We ran DFT-HSE06 on the (001) surface plane of GaMoO4F (P4/nmm, #129) (8.0 Å thick film) and found that its conduction band minimum below the vacuum level is 4.43 eV.

When Sb_S in ordered MgS0.2Se0.8 (Immm, #71) (1 out of 7) is calculated with DD-RSH-CAM (remark: doubtful), the calculated largest Eg near the Fermi energy is 1.355 eV.

We ran r2SCAN+SOC on BaHfSe3 (Cmcm, #63) (remark: doubtful: it includes the strain energy of another functional's geometry) and found that its ΔHf is -1.84 eV per atom.

When Hg_Au in Hf4Pt3Au (Pm, #6) (1 out of 4) is calculated with AM05, the density of states within about 0.4 eV of the Fermi energy is 0.657 states/eV per atom.

When the (001) surface plane of NbRuP (Pnma, #62) (10.7 Å thick film) is calculated with BEEF-vdW, the density of states within about 0.2 eV of the Fermi energy is 0.652 states/eV per atom.

When lead telluride (P63/mmc, #194) is calculated with DFT-r2SCAN, the V/N is 35.4 Å3/atom. When PbTe (Fm-3m) is measured, the volume is 33.36 Å³/atom (120 K, diffraction).

When Cs2MoOBr5 (I4mm, #107) is calculated with DFT-HSE06, the lattice constant a is 7.730 Å, the lattice constant c is 10.90 Å, the theoretical density is 3.963 g cm⁻³, the nearest-neighbor distance averaged over all atoms is 2.667 Å and the closest atom–atom distance is 1.656 Å.

We ran DFT-HSE06 on Y6In2C (Fm-3m) and found that its density of states within about 0.4 eV of the Fermi energy is 0.603 states/eV per atom.

We ran MS0 on the (11-20) surface plane of HfInSe2 (R3m, #160) (5.4 Å thick film) (remark: doubtful: it includes the strain energy of another functional's geometry) and found that its surface formation energy is 0.49 J/m².

When the (110) surface plane of In2Ti2O7 (C2/m, #12) (15.6 Å thick film) is calculated with DFT-HSE06, the conduction band minimum below the vacuum level is 3.60 eV.

When V_Ti^{0} in TiPt5P (P4/mmm, #123) (28-atom host supercell, chemical potentials taken from the elemental phases) is calculated with BEEF-vdW (remark: doubtful: it includes the strain energy of another functional's geometry), the formation energy E_f is 1.99 eV.

We ran DFT-r2SCAN on the (100) surface plane of Li2RaGeSe4 (I-42m, #121) (10.5 Å thick film) and found that its calculated smallest direct gap is 2.067 eV.

We ran DFT-r2SCAN on YAuCuIn (F-43m, #216) and found that its V/N is 19.6 Å3/atom.

When Ca_Sb^{0} (3-fold site) in CaSb3 (C2/m, #12) (calculated in a cell of 32 atoms) is calculated with r2SCAN+D3(BJ)-ATM, the density of states within about 0.4 eV of the Fermi energy is 0.223 states/eV per atom.

When Rb2NaCrF6 (Fm-3m) is calculated with SevenNet-0 (machine-learned potential), the V/N is 15.8 Å3/atom. In the lab, it shows a volume of 14.91 Å³/atom (diffraction).

We ran HISS on Li_Ga (site 1 of 3) in Ba2AgGa4Ge3 (C222, #21) (1 out of 12) and found that its density of states within about 0.4 eV of the Fermi energy is 0.242 states/eV per atom.

When the (10-10) surface plane of Hf2Mn3Ge (P63/mmc, #194) (12.8 Å thick film) is calculated with HISS (remark: doubtful: the result may owe much to the strain of another method's geometry), the work function is 3.94 eV.

We ran vdW-DF2 on V_Pt^{0} (site 2 of 3) in ordered TiPtGe0.6Si0.4 (Imm2, #44) (30-atom host supercell, chemical potentials taken from the elemental phases) (remark: doubtful: it includes the strain energy of another functional's geometry) and found that its formation energy E_f is 1.87 eV.

When TiNbCo2Al2 (Pm, #6) is calculated with MS0, the density of states within about 0.4 eV of the Fermi energy is 0.582 states/eV per atom.

When the (10-10) surface of YCu3Ga2 (P63/mmc) (10.6 Å film) is calculated with PET-OMAD-S (machine-learned potential), the surface formation energy is 1.61 J/m².

We ran r2SCAN+D3(BJ) on FeNb2S6 (Cm, #8) and found that its ΔHf is -1.02 eV per atom.

When Pb substituting for Ru (site 1 of 2) in Ru2Si (Pnma) (6.25% Pb) is calculated with DFT-r2SCAN, the lattice constant a is 5.327 Å, the length of lattice vector b is 4.075 Å, the lattice constant c is 7.428 Å, the avg. dopant–NN distance (13 neighbors) is 2.826 Å and the atomic volume change ΔΩ/Ω0 is 3.276 %.

We ran rev-vdW-DF2 on ZrTiTe2Se2 (P2/m) and found that its density of states within about 0.4 eV of the Fermi energy is 0.416 states/eV per atom.

When rubidium uranate (I4/mmm, #139) is calculated with DFT-HSE06, the lattice constant a is 4.359 Å, the lattice constant c is 13.97 Å, the theoretical density is 5.916 g cm⁻³, the nearest-neighbor distance averaged over all atoms is 2.282 Å and the closest atom–atom distance is 1.907 Å. Experiment gives Rb2UO4 (I4/mmm) a = 4.345, c = 13.83 Å (K2MgF4 type).